- tetragonal ordered ZnS0.25Se0.5Te0.25 in I-42m, No. 121: Stillinger-Weber (force field) elastic constant C44 41.06 GPa, Poisson's ratio (Hill) 0.308, isotropic aggregate VP 4.861 km s⁻¹, transverse sound velocity vt of the polycrystalline aggregate 2.561 km s⁻¹, Debye temperature derived from elastic moduli 297.5 K
- BiInO3 in Pna21, +2.4% biaxial strain in the (001) plane, other dimensions held: PBEsol (remark: without LO-TO splitting) highest Γ-point phonon frequency 536 cm⁻¹
- tetragonal LiLuS2 in I41/amd, No. 141: PBEsol bulk modulus 62 GPa
- cinnabar-type HgSe in P3221, No. 154, under biaxial strain of +1.5% in the (11-20) plane: HSE06+D3(BJ) theoretical electronic band gap 1.3 eV; vs experiment: unstrained HgSe (F-43m): band gap 0.0 eV (zero-gap material)
- FeSi in Pm-3m, at 3 GPa: TM density of states N(E) averaged over approximately EF ± 0.2 eV 0.318 states/eV per atom, average Fermi velocity 1.763 10⁵ m/s
- tetragonal Ca4CdTe5 in I4/mmm, No. 139: r2SCAN enthalpy of formation -1.6 eV atom⁻¹
- rock salt InN, +0.5% uniaxial strain parallel to [111]: TM mean atomic volume 13 Å^3/atom; vs experiment: unstrained InN (P63mc): volume 15.39 Å³/atom (diffraction)
- orthorhombic GaB4As4Sb in Imm2, No. 44: PBEsol bulk modulus 113 GPa
- cubic CuGaAl in F-43m, No. 216: LDA density of states N(E) averaged over approximately EF ± 0.2 eV 0.269 states/eV per atom, average Fermi velocity 11.96 10⁵ m/s
- tetragonal ordered LiIn0.5Ga0.5O2 in I-4, No. 82, under 6 GPa pressure: PBEsol lowest zone-centre optic mode frequency (negative when imaginary) 144.5 cm⁻¹
- trigonal Zn3Ga3Te2SeI3 in P31m, No. 157: rVV10 (remark: without LO-TO splitting) highest Γ-point phonon frequency 266 cm⁻¹
- CuPt-ordered Ga0.5Al0.5As: LDA mean atomic volume 22 Å^3/atom
- trigonal Hf6O in P-31m, No. 162, fixed Ti6O cell: PBEsol density of states N(E) averaged over approximately EF ± 0.2 eV 0.390 states/eV per atom
- cubic KRbAgRhF6 in F-43m, No. 216: WC conduction-band effective mass 0.93 m_e
- cubic Zr3MnO in Pm-3m, No. 221: AM05+SOC magnetic moment per atom 0.6 Bohr magnetons per atom
- Cr2Mn in Cmcm, -1.6% biaxial strain in the (010) plane: r2SCAN density of states N(E) averaged over approximately EF ± 0.2 eV 1.067 states/eV per atom, strain energy 9.055 meV atom⁻¹, average in-plane stress (tensile positive) -8.489 GPa
- monoclinic ordered CdSe0.5S0.25Te0.25 in Pm, No. 6: Stillinger-Weber (force field) transverse sound velocity vt of the polycrystalline aggregate 2.281 km s⁻¹, Debye temperature derived from elastic moduli 247.5 K
- monoclinic Ga2AlP2Sb in Cm, No. 8: LDA enthalpy of formation -0.3 eV atom⁻¹
- triclinic Ga3SeS2 in P-1, No. 2: rVV10 (remark: doubtful: it relaxed to a cell whose proportions differ from the given one's by over 8%) bulk modulus 33 GPa
- triclinic ordered Si0.5Ge0.5O2 in P1, No. 1, under biaxial strain of -0.5% in the (100) plane: PBEsol lowest zone-centre optic mode frequency (negative when imaginary) 62.18 cm⁻¹, average ε∞ 2.814, zero-frequency electronic refractive index (directional average) 1.678
- rhombohedral ScNaTe2 in R3m, No. 160, fixed ScAgTe2 cell: PBEsol theoretical min. direct gap 1.363 eV
- CaSrSb2As2 in Pm: MACE-MPA-0 (machine-learned potential) (remark: without LO-TO splitting) highest Γ-point phonon frequency 163 cm⁻¹
- hexagonal ZnRuAs in P-62m, No. 189: MACE-MPA-0 (machine-learned potential) enthalpy of formation -0.1 eV atom⁻¹
- calcite (CaCO3), under biaxial strain of +2.25% in the (10-10) plane: MN12-SX theoretical electronic band gap 6.9 eV
- InGa5Sb6 in R3: PBEsol (remark: without LO-TO splitting) highest Γ-point phonon frequency 217 cm⁻¹
- orthorhombic F in Fmmm, No. 69, under 2 GPa pressure: vdW-DF3-opt2 mean atomic volume 12 Å^3/atom
- 3R-WS2 in R3m, No. 160, under biaxial strain of +2.4% in the (0001) plane: r2SCANh theoretical electronic band gap 1.3 eV; vs experiment: unstrained WS2 (3R, R3m): optical gap 2.07 eV
- orthorhombic Zr4CN3 in Amm2, No. 38: SevenNet-l3i5 (machine-learned potential) mean atomic volume 13 Å^3/atom
- tetragonal AgHg2InS4 in I-42m, No. 121, +3% [001] uniaxial strain, lateral dimensions fixed: r2SCAN (remark: without LO-TO splitting) highest Γ-point phonon frequency 295 cm⁻¹
- hexagonal YSi2, shear strain of +1.2% between the [0001] and [1-100] directions: SevenNet-0 (machine-learned potential) (remark: without LO-TO splitting) highest Γ-point phonon frequency 314 cm⁻¹
- tetragonal B2NP in I-42d, No. 122: LDA mean atomic volume 8 Å^3/atom
- tetragonal ZrTiAg in P4/mmm, No. 123, fixed ZrTiCu cell: optB86b-vdW density of states N(E) averaged over approximately EF ± 0.2 eV 0.598 states/eV per atom